* Ca2CuNiIn4 (Amm2): r2SCAN formation energy per atom -0.4 eV/atom
* A15 Mo3Al (Pm-3n): PBEsol DOS within ~0.2 eV of E_F 0.448 states/eV per atom
* MgLaCoAl2 (P4/mmm): PBEsol cell volume per atom 20 A^3/atom
* Sr2ZrPdO6 (Fm-3m): PBEsol low-frequency dielectric constant 33
* HfZrTiTe6 (P312): HSE06+D3(BJ) DOS within ~0.2 eV of E_F 0.245 states/eV per atom, Hill shear modulus 30.84 GPa, E_VRH 72.79 GPa, elastic constant C11 87.19 GPa, elastic constant C12 14.77 GPa, elastic constant C13 16.96 GPa
* BiNbO4 (I4_1/a): r2SCAN conduction-band effective mass 1.01 m0
* ZrVW2 (P4/mmm): r2SCAN resistivity ρ at 300 K 28 uOhm cm
* MgGeN2 (I-42d), -3.6% equibiaxial strain in (110): LDA cell volume per atom 11 A^3/atom
* HfNi2P2 (P-3m1): PBEsol Hill shear modulus 71.14 GPa, E_VRH 188.6 GPa, elastic constant C11 272.4 GPa, elastic constant C12 112.7 GPa, elastic constant C13 144.0 GPa, elastic constant C33 276.0 GPa
* Hf2RuAl3 (R-3m): HISS calculated bandgap 0.0 eV
* Sn4As7N (R3): PET-OMat-S (machine-learned potential) cell volume per atom 24 A^3/atom
* ZrMo2O8 (Pmn2_1), -0.8% equibiaxial strain in (001): MACE-MPA-0 (machine-learned potential) cell volume per atom 20 A^3/atom [lab value: unstrained ZrMo2O8 (Pmn21): volume = 17.87 Å³/atom (diffraction)]
* Ca2MoO5 (C2), P = 9 GPa: HSEsol calculated bandgap 4.4 eV
* Ga2Al4P3Sb3 (P3m1), on the lattice of Ga2Al4P3As3: HSE06 calculated bandgap 0.5 eV
* In3NP2 (Imm2): r²SCAN+D3(BJ) (remark: doubtful: it includes the strain energy of another functional's geometry) formation energy per atom -0.2 eV/atom
* Cs2HgGeCl6 (Fm-3m): PET-MAD-S 1.6 (machine-learned potential) formation energy per atom -1.5 eV/atom
* KNaMgSiS4 (I222): AM05 hole conductivity effective mass (directional harmonic mean) 1.241 m0
* AgGaSe2 (P-4m2): HSE12 calculated bandgap 1.3 eV [lab value: AgGaSe2 (I-42d): band gap = 1.83 eV]
* Zr2TiPtSi4 (Pm), on the lattice of Zr2TiNiSi4: r2SCAN calculated bandgap 0.0 eV
* SrPbF6 (R-3m): HSE06 mass density 5.739 g/cm³, average nearest-neighbour interatomic distance 2.137 Å, unit-cell edge length a 7.388 Å, lattice parameter c 7.506 Å, mean Pb-site bond distance (CN = 6) 2.058 Å
* ordered W0.5Mo0.5Se2 (R3m), lattice fixed to that of WMoS4: r²SCAN+rVV10 average nearest-neighbour interatomic distance 2.493 Å, mean Se-site bond distance (CN = 3) 2.493 Å
* NbPd5Zn (P4/mmm): HSE06 (remark: without LO-TO splitting) highest Γ-point phonon frequency 246 cm⁻¹
* BeAg2GeS4 (I-42m): r2SCAN conduction-band effective mass 0.24 m0
* FeC2N2S2 (P-1): evGW0@r²SCAN calculated bandgap 1.4 eV [lab value: FeC2N2S2 (C2/m): band gap = 3.2 eV (powder, diffuse reflectance)]
* TlLaTe2 (R3m): PBEsol cell volume per atom 37 A^3/atom
* CdHgZnTe3 (Cm): rev-vdW-DF2 (remark: doubtful: it includes the strain energy of another functional's geometry) formation energy per atom -0.3 eV/atom
* KInW2O8 (P-3m1): optB88-vdW (remark: doubtful) conduction-band effective mass 1.54 m0
* ZnSe (P6_222): HSE06+D3 calculated bandgap 1.7 eV [lab value: ZnSe (zincblende, F-43m): band gap = 2.7 eV (298 K)]
* Pt2Ag3Au3 (Fmmm): PBEsol polycrystalline shear wave velocity 1.528 km/s, Θ_D (elastic) 203.2 K
* Sc3ZrSn2 (P-4m2): r2SCAN resistivity ρ at 300 K 87 uOhm cm
* Au (Fm-3m): r²SCAN+SOC DOS within ~0.4 eV of E_F 0.281 states/eV per atom, isotropically averaged Drude plasma energy 8.930 eV, orientation-averaged ρλ product 8.465 10⁻¹⁶ Ω m² [lab value: plasma energy = 9.01 eV (unscreened Drude value)]
* Nb3Co2Cu (P-3m1): PET-OMat-S (machine-learned potential) bulk modulus B 176 GPa